Calculated properties

Formula & Space group & expt. & Theory & Volume [Å³/atom] \\
\hline
cubic Ag2O & Pn-3m & volume = 17.50 Å³/atom (diffraction) & r2SCAN & 18.0 \\